DFT results

Zr3Pd3NiAs4 [Pm] was studied in DFT-PBEsol, where its electronic DOS in a window of about ±0.4 eV centered on the Fermi energy equals 0.323 states/eV per atom.
A neutral Sb-on-Au antisite (next to 1 Ga, 4 Sb and 1 Sn) in Au4GaSnSb2 [I4/mmm] (32-atom simulation cell) was studied in DFT-HSE06, where its electronic DOS in a window of about ±0.4 eV centered on the Fermi energy equals 0.364 states/eV per atom.
Rb2PdAgF6 [I4/mmm] was studied in mBEEF, where its electronic DOS in a window of about ±0.4 eV centered on the Fermi energy equals 0.294 states/eV per atom.
A neutral interstitial Cu atom in HfTiSe3Te [P2_1/m] (24-atom simulation cell) was studied in r2SCAN+D3(BJ), where its electronic DOS in a window of about ±0.4 eV centered on the Fermi energy equals 0.414 states/eV per atom.
Zr6GaBi [Pm-3] was studied in DFT (LDA), where its electronic DOS in a window of about ±0.4 eV centered on the Fermi energy equals 1.247 states/eV per atom.
A neutral N-site vacancy (next to 6 Ta) in Ta3Nb2C2N3 [P3m1] (40-atom simulation cell) was studied in DFT-HSE06, where its electronic DOS in a window of about ±0.4 eV centered on the Fermi energy equals 0.359 states/eV per atom.
A neutral Zr-site vacancy (site 3 of 3) in Zr3TiSeTe7 [P3m1] (36-atom simulation cell) was studied in DFT (LDA), where its electronic DOS in a window of about ±0.4 eV centered on the Fermi energy equals 0.512 states/eV per atom.
A neutral Mo vacancy (site 3 of 3) in ZrMo3S7Te [P3m1] (36-atom cell) was studied in GFN1-xTB (tight binding) (remark: doubtful: it relaxed to a cell whose proportions differ from the given one's by over 8%), where its electronic DOS in a window of about ±0.4 eV centered on the Fermi energy equals 0.386 states/eV per atom.
Within DFT-HSE06, FePdPt3 [Cm] is found to have an electronic DOS in a window of about ±0.4 eV centered on the Fermi energy of 0.573 states/eV per atom, a spin polarization P close to the Fermi level of -50.83 %, a largest on-site spin moment of 3.769 μ_B and an energy of mixing ΔE_mix (reference states: FePt4 and FePd4, both in space group I4/m) of -4.376 meV per atom.
paramelaconite (Cu4O3) was studied in DFT-HSE06, where its electronic DOS in a window of about ±0.4 eV centered on the Fermi energy equals 0.000 states/eV per atom and its largest on-site spin moment equals 0.725 μ_B. In the lab, it shows an ordered moment of 0.46 μB (for Cu, on Cu²⁺, the only magnetic site, by neutron diffraction, on a natural single crystal).
Within optB88-vdW, Si substituting for Bi in LaPd6Bi [P4/mmm] (1 in 4) is found to have an electronic DOS in a window of about ±0.4 eV centered on the Fermi energy of 0.365 states/eV per atom.
Within HSE12s, a Co dopant on a Ru site in Hf2RuSi2 [C2/m] (1-in-6 replacement) is found to have an electronic DOS in a window of about ±0.4 eV centered on the Fermi energy of 0.354 states/eV per atom.
A neutral H interstitial in V5Ga3 [I-4m2] (32-atom cell) was studied in r2SCAN+D3(BJ), where its electronic DOS in a window of about ±0.4 eV centered on the Fermi energy equals 0.628 states/eV per atom.
FeNi6Al [P4/mmm] was studied in DFT-PBEsol, where its electronic DOS in a window of about ±0.4 eV centered on the Fermi energy equals 0.818 states/eV per atom, its spin polarization P close to the Fermi level equals -30.52 %, its largest on-site spin moment equals 2.789 μ_B, its MAE per atom (> 0 for easy axis) equals 0.007 meV per atom, its magnetocrystalline anisotropy constant K (K > 0 for an easy axis) equals 0.102 MJ/m³ and its atomic orbital magnetic moment (most magnetic element) equals 0.049 μ_B.
A neutral Y-site vacancy (site 4 of 4) in Y5Ga3 [C2/m] (32-atom simulation cell) was studied in BEEF-vdW, where its electronic DOS in a window of about ±0.4 eV centered on the Fermi energy equals 1.050 states/eV per atom.
Within HISS, a neutral Y-site vacancy in YAlSi [P31m] (54-atom simulation cell) is found to have an electronic DOS in a window of about ±0.4 eV centered on the Fermi energy of 0.326 states/eV per atom.
Within DFT-PBEsol, La2Au3Ag [Fmmm] is found to have an electronic DOS in a window of about ±0.4 eV centered on the Fermi energy of 0.737 states/eV per atom.
A Se dopant on a S site (next to 3 Hf and 3 Zr) in HfZr3C2S2 [P3m1] (1-in-8 replacement) was studied in DFT-r2SCAN, where its electronic DOS in a window of about ±0.4 eV centered on the Fermi energy equals 0.220 states/eV per atom.
Within DFT-PBEsol, a Bi dopant on a Co site in TiCoSi [P-62m] (1-in-9 replacement) is found to have an electronic DOS in a window of about ±0.4 eV centered on the Fermi energy of 0.705 states/eV per atom.
A Ga dopant on a Ge site in Hf2GeSb [P6_3/mmc] (1-in-8 replacement) was studied in r2SCAN+SOC, where its electronic DOS in a window of about ±0.4 eV centered on the Fermi energy equals 0.442 states/eV per atom.
Within DFT-r2SCAN, Sr2As5P [Cm] is found to have an electronic DOS in a window of about ±0.4 eV centered on the Fermi energy of 0.075 states/eV per atom and an energy of mixing ΔE_mix (reference states: SrP3 and SrAs3, both in space group C2/m) of 8.821 meV per atom.
A Ta dopant on a Zr site in MgZrAuAg [F-43m] (1-in-8 replacement) was studied in DFT-r2SCAN, where its electronic DOS in a window of about ±0.4 eV centered on the Fermi energy equals 0.427 states/eV per atom.
Within HSEsol, La2AgBi [P4/mmm] is found to have an electronic DOS in a window of about ±0.4 eV centered on the Fermi energy of 0.709 states/eV per atom.
ScZrS3 [P-6c2] was studied in mBEEF, where its electronic DOS in a window of about ±0.4 eV centered on the Fermi energy equals 0.251 states/eV per atom.